Simulation summary

Crystal, Space group, Case, Method, Remark, Result, experiment
monoclinic Sr2HfSbO6, P2_1/c, -, MS1, -, reflectivity R(λ = 589 nm) 9.536 %; refractive index n (λ = 589 nm) 1.893; optical extinction coefficient at a wavelength of 589 nm 0.024; refractive index n (λ = 193 nm) 2.809; optical extinction coefficient at a wavelength of 193 nm 0.878, -
La2NiVO6, R-3, at 3 GPa, DFT-LDA, -, DOS within ~0.2 eV of E_F 0.492 states/eV per atom; electron spin polarization in an energy window around E_F -98.09 %; highest spin magnetic moment among all atomic sites 1.280 Bohr magnetons, -
rhombohedral cupric sulfide (CuS), R3m, -, r2SCAN meta-GGA, -, atomic volume 17.2 Å³ per atom, CuS (P63/mmc): volume = 17.01 Å³/atom (diffraction)
WMo2S6, -, sheet, HSE06 hybrid DFT, -, electron affinity χ 4.17 eV, -
orthorhombic Au5Co, Cmmm, spin polarization neglected, DFT-LDA, -, DOS within ~0.4 eV of E_F 1.315 states/eV per atom, -
Hg2Cd3Se3Te2, Cm, -, Stillinger-Weber (force field), without LO-TO splitting, top zone-centre optical mode 241 cm^-1, -
orthorhombic MnPb4, Fmmm, under biaxial strain of -2% in the (001) plane, r2SCAN meta-GGA, not the ground state, cell length a 6.576 angstrom; b 6.593 angstrom; unit-cell parameter c 13.33 angstrom; theoretical density 10.16 g/cm³; average nearest-neighbor distance 2.917 angstrom; shortest Pb–neighbor distance in the first coordination shell 2.917 angstrom, -
rhombohedral KAg2PCl6, R3, -, r2SCAN+D3(BJ), -, hole effective mass m_h* harmonically averaged over directions 1.393 m0, -